Calculated properties

optPBE-vdW run on LuNi2 in Fd-3m, on the lattice of ScNi2 finished: lowest zone-center optical phonon frequency (negative if imaginary) = 126.5 cm⁻¹
HSE06 run on Tl2SnSeTe in P21/m, on the lattice of K2SnSeTe finished: RI at 589 nm = 3.796, Im(ñ) at 589 nm = 0.875, RI at 193 nm = 0.934, Im(ñ) at 193 nm = 1.687
r²SCAN run on TiMnIrRu in P42/mmc finished: magnetic moment per atom = 1.01 μB/atom
PET-OMat-S (machine-learned potential) run on Pt5Al6 in No. 71 finished: formation energy from the elements = -0.93 eV/atom
r2SCAN+D3(BJ) run on C6H4S4 in No. 14 finished: calculated Eg (direct) = 1.416 eV
HSE06 run on YCoMn in No. 51 finished: B0 = 127 GPa
MACE-MPA-0 (machine-learned potential) run on Fe3Al2B2 in Cmmm (remark: without LO-TO splitting) finished: highest phonon wavenumber at q = 0 (without LO–TO splitting) = 869 cm⁻¹
HSE06 run on NbRhPtPd in P4mm finished: calculated band gap Eg = 0.00 eV
PBEsol run on Ruddlesden-Popper Ba2SnO4 in No. 139, -1% uniaxial strain along [110] (remark: doubtful) finished: directionally averaged hole effective mass (harmonic mean) = 1.677 m₀
PBEsol run on Zr2MnRh in No. 65 finished: average DOS within approximately ±0.4 eV of the Fermi level = 0.604 states/eV per atom, relative energy taking the P4/mmm atomic ordering with 33% unlike-species pairs as zero = 24.91 meV per atom
HSE06+D3(BJ) run on Hf2TaS5Te in No. 156, +0.8% biaxial strain in the (0001) plane finished: calculated band gap Eg = 0.00 eV
r²SCAN run on Y3Pt2AuIn3 in P-62m finished: mean atomic volume = 22.0 Å3/atom
PBEsol run on Ti3Au3Zn3Al2Ga in P-1 finished: average DOS within approximately ±0.4 eV of the Fermi level = 0.591 states/eV per atom
PBEsol run on Ge6S3Se2Te in No. 8, +1.2% biaxial strain in the (001) plane finished: mean atomic volume = 21.8 Å3/atom
mBEEF run on Sn2ZnCdTe4 in No. 156, +1% biaxial strain in the (0001) plane finished: calculated band gap Eg = 0.37 eV
BEEF-vdW run on YSeH in No. 187 finished: calculated Eg (direct) = 2.091 eV
r²SCAN run on Ga2InPAs2 in No. 156, +3% biaxial strain in the (0001) plane finished: mean atomic volume = 24.8 Å3/atom
PBEsol run on V4Al in No. 69 finished: mean atomic volume = 13.3 Å3/atom
r²SCAN run on Rh4CuNiAl6 in C2/m finished: B0 = 190 GPa
revM11 run on Ba2BiTaO6 in R-3 finished: calculated band gap Eg = 8.74 eV; vs lab value: Ba2BiTaO6 (R-3): band gap 3.2 eV (film, 40 nm, optical absorption)
r2SCAN+D3(BJ) run on Hf3Te2 in No. 139, +2.25% uniaxial strain along [100], other dimensions held finished: mean nearest-neighbour distance = 2.947 Å, shortest Te–X distance (X in the first shell) = 2.933 Å, distance from Te to its farthest first-shell neighbor = 3.004 Å
r²SCAN run on ZrNbMn4 in No. 216, spins parallel finished: magnetic moment per atom = 0.93 μB/atom
GW (G0W0 from HSE06) run on C6H10S6 in No. 5, at 6 GPa finished: calculated Eg (direct) = 3.400 eV
HSE06 run on Magnéli phase V8O15, +0.75% uniaxial strain along [010] (remark: doubtful) finished: calculated band gap Eg = 0.75 eV